formula; space group; system; theory; remark; result; expt.
Ag3CuCl4; I-42m; -; GFN1-xTB (tight binding); -; bulk modulus B 46 GPa; -
NbOClBr2; C2; -0.8% uniaxial strain along [100]; r2SCAN+D3(BJ); without LO-TO splitting; highest Γ-point phonon frequency 652 cm⁻¹; -
monoclinic Au1 In1 S1 Te1; Cc; -; HSE06; -; average of the 4 shortest interatomic distances from the Au site 2.981 Å; -
cubic NbCo2Cu intermetallic; Fm-3m; -; AM05; -; V/N 12.0 A^3/atom; -
tetragonal Ga2Te5 (digallium pentatelluride); I4/m; -; r2SCAN; -; "C44 16.02 GPa; polycrystalline Poisson's ratio ν (Hill average) 0.139; longitudinal sound velocity vl (polycrystalline) 2.753 km/s; isotropic aggregate VS 1.782 km/s; Debye characteristic temperature from elastic data 182.0 K"; -
orthorhombic SrSnO3 (strontium tin oxide); Cmcm; +0.8% uniaxial strain along [100]; r2SCAN; -; "distance from strontium to the furthest atom in its first coordination sphere 2.641 Å; average Poisson strain -0.131 %"; -
Mg2Hg2ZnS5; Cm; -; HSE06; -; "directionally averaged hole effective mass (harmonic mean) 0.498 m_e; G_VRH 21.53 GPa; modulus of elasticity (Hill average) 57.85 GPa; polycrystalline Poisson's ratio ν (Hill average) 0.344; longitudinal sound velocity vl (polycrystalline) 4.333 km/s; isotropic aggregate VS 2.115 km/s"; -
RbHgBiCl6; P312; -; r2SCAN; -; V/N 34.1 A^3/atom; -
cubic CaO (calcia); F-43m; -; PBEsol; without LO-TO splitting; highest Γ-point phonon frequency 382 cm⁻¹; CaO (Fm-3m): highest zone-centre phonon 295 cm⁻¹ (infrared dielectric response)
rhombohedral Sc3Al2N5 (scandium aluminum nitride); R-3m; +2% biaxial strain in the (0001) plane; CHGNet 0.3.0+D3(BJ) (machine-learned potential); -; minimum optical phonon frequency ω_min at the Γ point (imaginary modes negative) 101.0 cm⁻¹; -
trigonal Zn2InSb2 (zinc indium antimonide); P-3m1; -; PBEsol; -; bulk modulus B 49 GPa; -
orthorhombic As1 Ga5 Sb4; Imm2; -; HSE06; -; theoretical E_gap 0.65 eV; GaAs0.2Sb0.8 (alloy, F-43m): band gap 0.68 eV (polycrystal, 300 K, optical)
CoCuPd8; Cmmm; -; LDA; -; "mean density of states in a window of roughly ±0.2 eV centred on EF 1.693 states/eV per atom; spin polarization near the Fermi level -35.40 %; maximum site-projected spin moment 2.031 Bohr magnetons"; -
ZrS2; R-3m; at 1 GPa; vdW-DF-C09; -; theoretical lowest direct band-gap energy E_dir 1.316 eV; -
trigonal ScAuS2 (scandium gold sulfide); P3m1; -; PBEsol; without LO-TO splitting; highest Γ-point phonon frequency 371 cm⁻¹; -
Na2TlNbO4; I-42m; -2% biaxial strain in the (001) plane; HSE06; -; theoretical E_gap 4.46 eV; -
AlN; Fm-3m; -2% biaxial strain in the (110) plane; B1WC; -; theoretical E_gap 5.67 eV; unstrained AlN (2H, P63mc): band gap 6.2 eV (300 K)
chalcopyrite ZGP; I-42d; +2.25% shear strain between [100] and [001]; r2SCAN; -; "minimum optical phonon frequency ω_min at the Γ point (imaginary modes negative) 101.4 cm⁻¹; mean electronic dielectric constant ε∞ 10.58; long-wavelength refractive index n∞ averaged over polarisation directions 3.252"; unstrained ZnGeP2 (chalcopyrite, I-42d): electronic permittivity 10.07, refractive index 3.1 (mid-infrared)
trigonal SrGa2Si2 (strontium gallium silicide); P-3m1; -; r2SCAN+rVV10; -; heat of formation -0.28 eV/atom; -
Cd4HgS3Te2; R3m; +2.25% shear strain between [11-20] and [1-100]; HISS; -; "theoretical lowest direct band-gap energy E_dir 0.587 eV; strain energy 1.079 meV atom⁻¹; tangential stress 0.508 GPa"; -
trigonal C1 Cu1 Nb2 S2; P3m1; at 10 GPa; r2SCAN; -; relative change in volume ΔV/V0 -5.271 %; -
tetragonal Ba5In intermetallic; P4/mmm; +2.4% biaxial strain in the (100) plane, other dimensions held; r2SCAN; -; "mean density of states in a window of roughly ±0.2 eV centred on EF 1.430 states/eV per atom; strain energy 5.015 meV atom⁻¹; average in-plane stress (σxx + σyy)/2 (tensile > 0) 0.591 GPa"; -
hexagonal TiCoSi (titanium cobalt silicide); P-62m; +2.4% uniaxial strain along [11-20]; PBEsol; -; "mean density of states in a window of roughly ±0.2 eV centred on EF 0.791 states/eV per atom; strain energy 5.735 meV atom⁻¹; uniaxial stress (tension positive) 5.740 GPa"; -
monoclinic BaTeO3 (barium tellurite); P21/m; -; HSE06; -; theoretical lowest direct band-gap energy E_dir 3.887 eV; smallest direct gap 3.8 eV (powder, diffuse reflectance)